First-principles data

GGA-PBE gives Co2Fe2Pd3 (space group I4mm, tetragonal) a density of 9.833 g/cm³, a mean distance to the nearest neighbour of 2.558 Å, a lattice constant a of 2.731 Å, a lattice constant c of 24.85 Å and a mean distance from the Pd site to its 12 nearest neighbours of 2.725 Å.
GGA-PBEsol gives SrGeCO (space group P3m1) a calculated band gap of 0.90 eV.
PET-OMat-S (machine-learned potential) gives Ag3Co2Cu (space group P2/m, monoclinic) a volume of 14.7 Å³ per atom.
PET-OMat-S (machine-learned potential) gives chalcopyrite CuGaSe2 (space group I-42d) (at 2 GPa) a volume of 21.9 Å³ per atom. Experimentally, CuGaSe2 (I-42d) at ambient pressure has a volume of 21.76 Å³/atom (293 K, diffraction).
PBE0@PBE gives B2InN3 (space group Cmc2_1, orthorhombic) (+1.5% biaxial strain in the (100) plane, other dimensions held) a calculated smallest direct gap of 2.418 eV.
PET-MAD-S 1.6 (machine-learned potential) gives PbZrO3 (space group Amm2) (+1.2% biaxial strain in the (001) plane) a volume of 14.8 Å³ per atom. Measurements on unstrained PbZrO3 (Amm2) find a volume of 14.36 Å³/atom (diffraction).
r²SCAN predicts that AlSb (space group F-43m, cubic) has a shear modulus (Hill average) of 32.33 GPa, a Young's modulus (Hill average) of 81.28 GPa, an elastic constant C11 of 85.91 GPa, an elastic constant C12 of 40.63 GPa and an elastic constant C44 of 41.05 GPa. Experimentally, AlSb (F-43m) has a shear modulus of 32.5 GPa (isotropic average), a Young's modulus of 83 GPa (polycrystal, 298 K), a C11 of 89.4 GPa (ZnS type, single crystal, adiabatic), a C12 of 44.29 GPa (sphalerite, 300 K, ultrasonic wave propagation) and a C44 of 41.55 GPa (sphalerite, 300 K, ultrasonic wave propagation).
MACE-MPA-0 (machine-learned potential) predicts that Al5Ni (space group C2/m, monoclinic) has a volume of 14.8 Å³ per atom.
SevenNet-l3i5 (machine-learned potential) predicts that AlO3Y (space group P3m1, trigonal) has a formation energy of -2.98 eV per atom. In the lab, AlO3Y (perovskite, Pnma) shows a formation enthalpy of -1813.4 kJ/mol, or -3.7589 eV/atom (298 K).
GGA-PBE gives cubic O3SrZr (space group Pm-3m, cubic) a volume of 14.6 Å³ per atom. Experiment gives O3SrZr (Pnma) a volume of 13.79 Å³/atom (diffraction).
GGA-PBE gives HfTe8W (space group P422, tetragonal) (-2.25% biaxial strain in the (001) plane, other dimensions held) a density of states within about 0.2 eV of the Fermi level of 0.286 states/eV per atom and a mean in-plane stress, positive in tension of -2.394 GPa.
GGA-PBE predicts that BiLiO6Ti2 (space group R3, rhombohedral) (+3% biaxial strain in the (0001) plane) has a calculated band gap of 2.74 eV.
LDA gives BInN2 (space group P-6m2, hexagonal) a lowest optical phonon at the zone centre (negative if imaginary) of -290.6 cm⁻¹.
SevenNet-0 (machine-learned potential) gives a nanosheet of Cl4CuMg (remark: without LO-TO splitting) a highest zone-center phonon frequency of 268 cm⁻¹.
PBE+D3(BJ) predicts that B4C4HgLi3 (space group P2/m, monoclinic) has a density of states within about 0.4 eV of the Fermi level of 0.191 states/eV per atom.
LDA gives CoS6Sr2W (space group Fm-3m, cubic) a density of states within about 0.2 eV of the Fermi level of 0.668 states/eV per atom, a spin polarisation near the Fermi level of -28.12 % and a largest spin moment on one atom of 1.059 μB.
HSE06@PBE predicts that ordered Na0.5Li0.5TaO3 (space group R3, rhombohedral) has a calculated band gap of 5.21 eV.
r²SCAN+rVV10 gives S3SeVW (space group P3m1, trigonal) (remark: doubtful: it includes the strain energy of another functional's geometry) a formation energy of -0.94 eV per atom.
GGA-PBEsol predicts that As2NbSc (space group P-6m2, hexagonal) (at 7.5 GPa) has a volume of 17.6 Å³ per atom.
GGA-PBE gives HfNbO6V (space group Cm, monoclinic) a formation energy of -2.79 eV per atom.
GGA-PBE gives O6Pb2TaY (space group Amm2, orthorhombic) (+3% uniaxial strain along [010]) a lowest optical phonon at the zone centre (negative if imaginary) of 40.66 cm⁻¹.
GGA-PBEsol predicts that HfO6PbSnSr (space group P4/mmm, tetragonal) has a mean electron effective mass of 0.43 electron masses.
GFN1-xTB (tight binding) gives ordered In0.8Al0.2P0.6As0.4 (space group R3m, rhombohedral) (-2.4% biaxial strain in the (0001) plane) a volume of 24.8 Å³ per atom.
EAM (force field) gives AgNi3 (space group Cmmm, orthorhombic) a volume of 12.9 Å³ per atom.